Formula, Symmetry, Case, Method, Remark, Result, experiment
PtO(NO₃)₂, "Cmme, orthorhombic", -, r2SCAN+rVV10, -, ΔEf -0.20 eV/atom, -
Li6Mn2ON2S, Pc, -, DFT (r2SCAN), -, D_calc 2.72 g/cm3; formation energy with respect to competing phases 74 meV/atom; cohesive energy per atom 3.71 eV/atom, -
(0001) thallium bismuth telluride surface, "R3̄m, rhombohedral", -, DFT (r2SCAN), -, surface energy γ 0.19 J/m2, -
BaNi₃Se₄, "Pc, monoclinic", -, DFT (r2SCAN), -, D_calc 6.13 g/cm3; formation energy with respect to competing phases 44 meV/atom; cohesive energy per atom 4.08 eV/atom; density of states at the Fermi level 0.16 per eV per atom, -
Fe5Pd, P4/mmm, -, DFT (r2SCAN), the magnetic order is undecided, net magnetization 2.41 Bohr magnetons per atom, -
MoMnRuIr₅, "Amm2, orthorhombic", -, DFT (r2SCAN), -, bulk modulus 318 GPa, -
Zr₃O₂, "Pmn2₁, orthorhombic", -, DFT (r2SCAN), -, V/N 14.5 Å^3/atom, -
boron bismuthide, "R3̄m, rhombohedral", -, r2SCAN+rVV10, -, ΔEf 0.15 eV/atom, -
cubic boron arsenide, -, -, DFT (r2SCAN), -, V/N 13.7 Å^3/atom, volume = 13.63 Å³/atom (diffraction)
HfGe₃, "Cmcm, orthorhombic", -, DFT (r2SCAN), -, net magnetization 0.00 Bohr magnetons per atom, -
K₇Ti₇SbTe₁₃, "R3, rhombohedral", -, DFT (r2SCAN), -, ΔEf -0.99 eV/atom, -
CaPbSnGeTe4, Pmmm, (100) surface, r2SCAN+rVV10, -, surface energy γ 0.33 J/m2, -
Hg₄Po₃Te, "P4̄3m, cubic", -, r2SCAN+rVV10, -, net magnetization 0.00 Bohr magnetons per atom, -
KInTe₂, "I4/mcm, tetragonal", -, r2SCAN+rVV10, -, D_calc 5.01 g/cm3; formation energy with respect to competing phases -93 meV/atom; cohesive energy per atom 3.03 eV/atom, -
KBiScRuO₆, "R3, rhombohedral", -, hybrid DFT (HSE06), -, V/N 13.0 Å^3/atom, -
SrTi₂H₆, "R3̄m, rhombohedral", -, r2SCAN+rVV10, -, V/N 9.4 Å^3/atom, -
RbIn₃Al₄Se₈, "P1, triclinic", -, r2SCAN+rVV10, -, V/N 27.3 Å^3/atom, -
LiC₁₀, "Cmmm, orthorhombic", -, DFT (r2SCAN), -, V/N 8.9 Å^3/atom, -
CrSn2O6, Pmn21, -, r2SCAN+U+rVV10, the magnetic order is undecided, maximum local magnetic moment 2.01 μB; magnetic polarization J 0.23 T; abs(P(EF)) 100 %; min(E_non-FM) − EFM 0.0 meV per magnetic atom, -
Er2FeNiC2, P42/mmc, -, DFT (r2SCAN), -, ΔEf -0.44 eV/atom, -
Ca₂Fe₂TaN₅, "P1, triclinic", -, DFT (r2SCAN), -, V/N 11.8 Å^3/atom, -
Co₂HfSnO₆, "P3, trigonal", -, r2SCAN+U+rVV10, -, V/N 11.3 Å^3/atom, -
TiWN₂, "Imm2, orthorhombic", -, DFT (r2SCAN), -, ΔEf -1.22 eV/atom, -
InGaSnGe2Te, Pmma, (010) surface, r2SCAN+rVV10, -, electron work function 4.40 eV, -